Calculated properties

[PBEsol] LaCo (P6₃/mmc), -0.5% biaxial strain parallel to (0001): mean atomic volume = 21.4 Å3/atom
[r²SCAN] ordered Mg₀.₅Cd₀.₅S (P3m1): mean atomic volume = 24.0 Å3/atom
[PBEsol] ordered Ga₀.₆Al₀.₄P₀.₂Sb₀.₈ (R3m), -3.6% axial strain in the [11-20] direction: mean atomic volume = 26.6 Å3/atom
[r²SCAN] anticotunnite dimagnesium silicide, +0.8% axial strain in the [001] direction: mean atomic volume = 19.5 Å3/atom [experiment: unstrained Mg2Si (Fm-3m): volume 21.34 Å³/atom (diffraction)]
[PBEsol] Ca₂Rh₃Pt (R-3m), pressure: 2.5 GPa: mean atomic volume = 17.3 Å3/atom
[SevenNet-0 (machine-learned potential)] Mg₃Sc₄Al (P4/mmm): mean atomic volume = 22.4 Å3/atom
[PET-MAD-S 1.6 (machine-learned potential)] La₄PSe₃ (I4/mmm): mean atomic volume = 28.2 Å3/atom
[r2SCAN+rVV10] Cu4Zn3 (Immm), at 2.5 GPa: mean atomic volume = 11.9 Å3/atom
[PET-OMAD-S (machine-learned potential)] Sn4HgSeTe4 (I4mm): mean atomic volume = 29.4 Å3/atom
[PET-OMAD-S (machine-learned potential)] HfTi₃C₃Si (R3m), +0.5% axial strain in the [0001] direction: mean atomic volume = 12.1 Å3/atom
[r²SCAN] Pt5NiGe3 (Amm2), at 12 GPa: mean atomic volume = 14.1 Å3/atom
[PBEsol] ordered Sn₂.₅Si₀.₅C₂ (Cm): mean atomic volume = 17.8 Å3/atom
[rev-vdW-DF2] NbPt2SSe5 (P3m1): mean atomic volume = 21.2 Å3/atom
[HSE06] NaIn₄I₅ (R-3m), +1.2% biaxial strain parallel to (0001): mean atomic volume = 42.1 Å3/atom
[r2SCAN+D3(BJ)] LaZnPTe (R-3m): mean atomic volume = 27.6 Å3/atom
[SevenNet-0 (machine-learned potential)] ZrGa₁₂ (Fm-3m): mean atomic volume = 22.9 Å3/atom
[MACE-MPA-0 (machine-learned potential)] TaVNi₁₂Ga₂ (I4/mmm): mean atomic volume = 11.6 Å3/atom
[HSE06] α-cristobalite GeO2 (P41212): mean atomic volume = 15.6 Å3/atom [experiment: GeO2 (P42/mnm): volume 9.20 Å³/atom (diffraction)]
[r2SCAN+rVV10] C9H5N (P-1): mean atomic volume = 10.7 Å3/atom [experiment: volume 11.28 Å³/atom (120 K, diffraction)]
[HSE06+D3(BJ)] TaSe₂ (tantalum(IV) selenide) (R-3m): mean atomic volume = 20.4 Å3/atom [experiment: TaSe2 (P63/mmc): volume 21.58 Å³/atom (diffraction)]
[r²SCAN] CoNi₇Si₂Ge₂ (Pm): mean atomic volume = 11.1 Å3/atom
[PBEsol] NiSi₂P₃ (Cm), Imm2 atomic arrangement: mean atomic volume = 17.0 Å3/atom
[PBEsol] Ta2Cr3Fe (R-3m): mean atomic volume = 13.2 Å3/atom
[PBEsol] Ruddlesden–Popper Sr₃V₂O₇ (I4/mmm), +2.4% axial strain in the [100] direction (remark: doubtful): mean atomic volume = 12.2 Å3/atom